With LDA, we obtain for a neutral Sb-on-S antisite defect in ullmannite (nickel antimonide sulfide) (24-atom supercell, referenced to the pure elements) (remark: doubtful: it includes the strain energy of another functional's geometry) a formation energy of 1.03 eV.
With PET-OMat-S (machine-learned potential), we obtain for a neutral Pt vacancy (next to 1 S, 3 Se and 2 Te) in Pt3TeSSe4 (Cm) (27-atom cell, from the pure elements) (remark: doubtful: it includes the strain energy of another functional's geometry) a formation energy of 1.81 eV.
Calculations on Se replacing N in Zr2N (P42/mnm) (1/8 substitution) with LAK yield an average DOS within approximately ±0.4 eV of the Fermi level of 0.407 states/eV per atom.
Calculations on RuIrGe2(010) surface (Pmn21) (5.9 Å thick) with PBEsol yield an average DOS within approximately ±0.2 eV of the Fermi level of 1.214 states/eV per atom.
With r2SCAN+SOC, we obtain for the (0001) surface of SnAl2 (P6222) (13.0 Å film) an average DOS within approximately ±0.2 eV of the Fermi level of 0.439 states/eV per atom.
Calculations on CGeSi4(010) surface (Imm2) (3.6 Å thick) with PBE yield an ionization potential of 4.36 eV.
With PBEsol, we obtain for ordered Cd0.25Zn0.75S0.75Se0.25 (Cm) an a of 6.771 angstrom, a cell length b of 3.909 angstrom, a c-axis lattice parameter of 13.10 angstrom, a density ρ of 4.702 g/cm^3, an average nearest-neighbor distance ⟨dNN⟩ of 2.363 angstrom and an average distance from Se to its 4 nearest neighbors of 2.426 angstrom.
Calculations on ordered W0.5Mo0.5(010) surface (Cmmm) (6.7 Å thick) with PBE+rVV10L (remark: doubtful: it includes the strain energy of another functional's geometry) yield a surface energy of 3.54 J/m².
Calculations on a neutral Cu interstitial in NbSSe (P3m1) (36-atom supercell, referenced to the pure elements) with PBE (remark: doubtful: it includes the strain energy of another functional's geometry) yield a formation energy of 0.08 eV.
Calculations on a neutral Sn interstitial in CdSnF6 (R-3) (32-atom supercell) with PBE yield a largest displacement magnitude among host-lattice atoms of 0.958 angstrom.
Calculations on a neutral O interstitial in Eu3Sb5O12 (I-43m) (40-atom cell, from the pure elements) with SevenNet-l3i5 (machine-learned potential) yield a formation energy of -0.69 eV.
With HSE06@PBE, we obtain for stishovite (silicon dioxide) (P42/mnm) a calculated bandgap energy of 7.70 eV. Experiment gives it an optical gap of 8.75 eV (single crystal, 290 K, optical absorption threshold).
With r2SCAN+rVV10, we obtain for Pd2Ga(001) surface (Pnma) (3.9 Å thick) (remark: doubtful: it includes the strain energy of another functional's geometry) a surface energy of 1.85 J/m².
With r2SCAN, we obtain for Cd2HgS3 (Cmc21) a density ρ of 5.636 g/cm^3, an average nearest-neighbor distance ⟨dNN⟩ of 2.547 angstrom, an a of 12.51 angstrom, a cell length b of 7.227 angstrom, a c-axis lattice parameter of 6.798 angstrom and an average distance from Cd to its 4 nearest neighbors of 2.545 angstrom.
With PBE, we obtain for a (10-10)-oriented surface of cobalt monoaluminide (CoAl) (R-3m) (5.4 Å thick) a calculated bandgap energy of 0.00 eV. As measured, bulk CoAl (Pm-3m) has a band gap of 0 eV (metallic, no gap).
With r2SCAN, we obtain for the (001) surface of Na3SbS4 (I-43m) (14.2 Å film) an EA of 3.92 eV.
Calculations on ordered In0.5Ga0.5Al2ScO6 (P-1) with r2SCAN yield a direction-averaged hole mass mh (harmonic mean) of 1.380 m₀.
With HSE06, we obtain for a slab cut parallel to the (100) plane of ordered Mg0.8Zn0.2O (slab thickness ca. 9 Å, Miller indices {211} in the underlying cubic lattice, Sn substitution at the outermost Mg positions) an EA of 4.36 eV.
With vdW-DF-cx, we obtain for MnP-type nickel monosilicide(001) surface (11.0 Å thick) (remark: doubtful: it includes the strain energy of another functional's geometry) a surface energy of 2.29 J/m².
With PBEsol, we obtain for Ti substituting for Y in YRu3B2 (P6/mmm) (1 in 6) an a of 5.436 angstrom, a c-axis lattice parameter of 2.978 angstrom, a mean distance between the dopant and its 20 nearest neighbours of 3.129 angstrom and a relative change in volume per atom of -0.635 %.
With HSE06, we obtain for ScBi2FeO6 (R3) (remark: not the ground state) a calculated bandgap energy of 3.35 eV.
With PBE, we obtain for S replacing N in Ti4C3N (R-3m) (1/4 substitution) an average DOS within approximately ±0.4 eV of the Fermi level of 0.236 states/eV per atom.
Calculations on MnFe(101) surface (P4/mmm) (11.9 Å thick) with MEAM (force field) yield a surface energy of 1.65 J/m².
With LDA, we obtain for a neutral Ru-on-Cu antisite (next to 2 Cu and 6 Ru) in Ru3Cu3Al2 (R-3m) (32-atom cell, from the pure elements) a formation energy of 0.63 eV.